{"formula": "trigonal barium iridium tin oxide BaIrSnO6", "sg": "P312, trigonal", "case": "in the unit cell of BaIrGeO6", "xc": "DFT (PBEsol)", "net spin moment [μ_B/atom]": 0.31}
{"formula": "ilmenite LiNbO3", "case": "strained +4.5% in shear between [1-100] and [11-20]", "experiment": "unstrained LiNbO3 (R3c): smallest direct gap 4.12 eV (optical absorption)", "xc": "TASK", "calculated direct gap Eg,dir [eV]": 4.882}
{"formula": "rhombohedral silver indium telluride AgInTe2", "sg": "R3m, rhombohedral", "xc": "DFT (LDA)", "remark": "doubtful: it includes the strain energy of another functional's geometry", "energy difference ΔE with respect to the I-42d phase [meV/atom]": 50.98}
{"formula": "orthorhombic ordered Rb0.5K0.5Sr0.75Ca0.25As", "sg": "Fmm2, orthorhombic", "xc": "r2SCAN+D3(BJ)", "ΔEf [eV per atom]": -0.99}
{"formula": "trigonal VWSi2C4", "sg": "P3m1, trigonal", "xc": "SCAN", "calculated E_gap [eV]": 0.00}
{"formula": "monoclinic magnesium niobium oxide Mg2Nb2O7", "sg": "C2/m, monoclinic", "xc": "PET-OMAD-S (machine-learned potential)", "lowest zone-centre optic mode frequency (negative when imaginary) [cm⁻¹]": 10.37}
{"formula": "tetragonal lanthanum gold oxide La2AuO2", "sg": "I4/mmm, tetragonal", "case": "in the unit cell of Y2AuO2", "xc": "DFT (r2SCAN)", "mean NN distance [Å]": 2.487, "⟨d⟩ from the La site to its 4 NNs [Å]": 2.300}
{"formula": "orthorhombic intermetallic Ru2RhNiAl4", "sg": "Pmm2, orthorhombic", "case": "uniaxial strain ε = -3% along [100]", "xc": "r2SCAN+SOC", "cell volume per atom [Å3/atom]": 12.7}
{"formula": "trigonal AlSiO3", "sg": "P-31m, trigonal", "xc": "DFT (r2SCAN)", "cell volume per atom [Å3/atom]": 11.3}
{"formula": "RbKMgGeO4", "sg": "I-4", "xc": "r2SCAN+D3(BJ)-ATM", "ΔEf [eV per atom]": -2.21}
{"formula": "monoclinic BaSrMgTeO6", "sg": "Cm, monoclinic", "xc": "DFT (PBEsol)", "lowest zone-centre optic mode frequency (negative when imaginary) [cm⁻¹]": 13.85, "average ε∞": 3.959, "zero-frequency electronic refractive index (directional average)": 1.990}
{"formula": "HfAuZn2", "sg": "F-43m", "xc": "HSE12", "cell volume per atom [Å3/atom]": 16.9}
{"formula": "TiVP", "sg": "P-62m", "xc": "DFT (PBEsol)", "remark": "doubtful", "electrical resistivity at 300 K [μΩ-cm]": 146.6}
{"formula": "Hg2SbI2", "sg": "P-1", "xc": "PET-OMat-S+D3(BJ) (machine-learned potential)", "remark": "without LO-TO splitting", "highest-frequency Γ mode without LO–TO splitting [cm⁻¹]": 171}
{"formula": "kesterite Cu2CdGeS4", "experiment": "Cu2CdGeS4 (Pmn21): band gap 2.04 eV (powder, external quantum efficiency edge)", "xc": "hybrid DFT (HSE06)", "calculated direct gap Eg,dir [eV]": 1.756, "directionally averaged hole effective mass (harmonic mean) [m0]": 0.435}
{"formula": "orthorhombic indium chloride InCl", "sg": "Cmcm, orthorhombic", "case": "biaxially strained by -0.75% in the (001) plane", "xc": "hybrid DFT (HSE06)", "calculated direct gap Eg,dir [eV]": 1.812}
{"formula": "VTi2SiC4", "sg": "P3m1", "case": "on the lattice of TaTi2SiC4", "xc": "DFT (r2SCAN)", "lowest zone-centre optic mode frequency (negative when imaginary) [cm⁻¹]": 106.3}
{"formula": "tetragonal AgTl2AsS2", "sg": "I-4m2, tetragonal", "case": "at 1 GPa", "xc": "DFT (r2SCAN)", "cell volume per atom [Å3/atom]": 26.9}
{"formula": "Cu6SnWSe8", "sg": "F-43m", "xc": "DFT (PBEsol)", "cell volume per atom [Å3/atom]": 21.9}
{"formula": "Zr4SiSn", "sg": "I422", "xc": "DFT (r2SCAN)", "electrical resistivity at 300 K [μΩ-cm]": 27.5}
{"formula": "TaGe2", "sg": "P6222", "case": "+0.75% shear strain between [0001] and [1-100]", "xc": "DFT (PBEsol)", "remark": "without LO-TO splitting", "highest-frequency Γ mode without LO–TO splitting [cm⁻¹]": 251}
{"formula": "CaZrGeO5", "sg": "C2/c", "case": "+1.6% biaxial strain in the (001) plane", "xc": "r2SCAN+SOC", "cell volume per atom [Å3/atom]": 13.7}
{"formula": "monoclinic SiO2", "sg": "P21, monoclinic", "case": "at 8 GPa", "experiment": "SiO2 (α-quartz, P3121) at ambient pressure: band gap 8.9 eV", "xc": "HISS", "calculated E_gap [eV]": 8.97}
{"formula": "rhombohedral ordered Ga0.5Al0.5Sb", "sg": "R3m, rhombohedral", "xc": "DFT (PBEsol)", "remark": "without LO-TO splitting", "highest-frequency Γ mode without LO–TO splitting [cm⁻¹]": 330}
{"formula": "NaLiCdI4", "sg": "P2/m", "xc": "DFT (r2SCAN)", "cell volume per atom [Å3/atom]": 34.3}
{"formula": "monoclinic barium vanadium oxide Ba2V3O9", "sg": "P21, monoclinic", "case": "biaxially strained by +1% in the (001) plane", "experiment": "unstrained Ba2V3O9 (P21): volume 14.70 Å³/atom (diffraction)", "xc": "DFT (PBEsol)", "cell volume per atom [Å3/atom]": 14.9}
{"formula": "orthorhombic intermetallic Fe2NiPd", "sg": "Cmmm, orthorhombic", "case": "in the unit cell of Fe2PtPd", "xc": "BLYP", "net spin moment [μ_B/atom]": 1.71}
{"formula": "Heusler Co2MnGa", "case": "uniaxial strain ε = +1.5% along [111]", "experiment": "unstrained Co2MnGa (L21 full Heusler (Cu2MnAl type), Fm-3m): saturation moment per atom 1.012 μB (magnetometry)", "xc": "MS-PBEl", "net spin moment [μ_B/atom]": 1.03}
{"formula": "tetragonal cesium magnesium arsenide CsMg4As3", "sg": "P4/mmm, tetragonal", "xc": "DFT (PBEsol)", "ΔEf [eV per atom]": -0.65}
{"formula": "orthorhombic Sc3Se2S", "sg": "Immm, orthorhombic", "case": "uniaxial strain ε = +2% along [001]", "xc": "SevenNet-0 (machine-learned potential)", "cell volume per atom [Å3/atom]": 19.8}
{"formula": "Li3Ru", "sg": "P63/mmc", "xc": "hybrid DFT (HSE06)", "remark": "doubtful", "cell volume per atom [Å3/atom]": 14.0}
{"formula": "rhombohedral Al3B2As5", "sg": "R3m, rhombohedral", "case": "(10-10) in-plane biaxial strain of +2.4%, no out-of-plane cell relaxation", "xc": "hybrid DFT (HSE06)", "mean NN distance [Å]": 2.266, "shortest center-to-vertex distance in the B coordination polyhedron [Å]": 2.094, "longest B bond length in the first coordination shell [Å]": 2.311}